With optB88-vdW, we obtain for Pt2S2SeTe in Pm a cell volume per atom of 21.6 Å³/atom.
Calculations on pyrochlore Zr2Lu2O7 in #227 with PBEsol yield a cell volume per atom of 12.6 Å³/atom.
With PET-OMat-S (machine-learned potential), we obtain for FeYSi2 in #12 a cell volume per atom of 16.4 Å³/atom.
With MACE-MPA-0 (machine-learned potential), we obtain for SnAlF5 in Immm a cell volume per atom of 15.6 Å³/atom.
With LAK, we obtain for InB3N4 in #215 (at 6 GPa) a cell volume per atom of 8.1 Å³/atom.
With vdW-DF2, we obtain for ZnBa2Si in #38 a cell volume per atom of 36.5 Å³/atom.
With rev-vdW-DF2, we obtain for indigane (InH3) in #71 a cell volume per atom of 12.1 Å³/atom.
With LDA, we obtain for CuAgBa2 in #160 (biaxial ε_∥ = -3%, (11-20) plane) a cell volume per atom of 32.3 Å³/atom.
With LDA, we obtain for Pb2TeBr2 in #12 a cell volume per atom of 32.2 Å³/atom.
Calculations on magnesium dicarbide (MgC2) in #12 with vdW-DF3-opt1 yield a cell volume per atom of 11.9 Å³/atom.
Calculations on RuBaAs in #129 (biaxial ε_∥ = -1%, (001) plane) with WC (remark: doubtful: it relaxed to a cell whose proportions differ from the given one's by over 8%) yield a cell volume per atom of 26.5 Å³/atom.
Calculations on Zn2SnSe4 in I-4 (at 3 GPa) with PBEsol yield a cell volume per atom of 23.2 Å³/atom.
With PET-MAD-S 1.6 (machine-learned potential), we obtain for AlAg5 in #123 (at 1.5 GPa) a cell volume per atom of 16.7 Å³/atom.
With BLYP, we obtain for Sn3Mg2S3Se2 in #166 a cell volume per atom of 25.3 Å³/atom.
With PBEsol, we obtain for GeTiN2O in #107 a cell volume per atom of 13.8 Å³/atom.
Calculations on SnCdPAs in #24 (biaxial ε_∥ = -2%, (100) plane) with PBEsol yield a cell volume per atom of 26.0 Å³/atom.
Calculations on TiIrMgAl in F-43m with PET-MAD-S 1.6 (machine-learned potential) yield a cell volume per atom of 15.2 Å³/atom.
Calculations on GaInScN3 in #156 (at 12 GPa) with PBEsol yield a cell volume per atom of 10.5 Å³/atom.
With TM, we obtain for ZnAg2Au in #139 a cell volume per atom of 16.1 Å³/atom.
Calculations on AgHSe in Aem2 with PET-OMat-S+D3(BJ) (machine-learned potential) yield a cell volume per atom of 19.6 Å³/atom.
With PBEsol, we obtain for Cd5MgS6 in #8 a cell volume per atom of 24.3 Å³/atom.
With r2SCAN, we obtain for potassium hexafluoroarsenate(V) (KAsF6) in #148 (-1.5% uniaxial strain parallel to [0001]) a cell volume per atom of 13.7 Å³/atom. As measured, unstrained KAsF6 (R-3) has a volume of 14.17 Å³/atom (291 K, diffraction).
Calculations on Al6NiCo3Ti2 in #107 (at 6 GPa) with HSE06 yield a cell volume per atom of 12.4 Å³/atom.
With r2SCAN, we obtain for PtRhAs in #216 a cell volume per atom of 16.1 Å³/atom.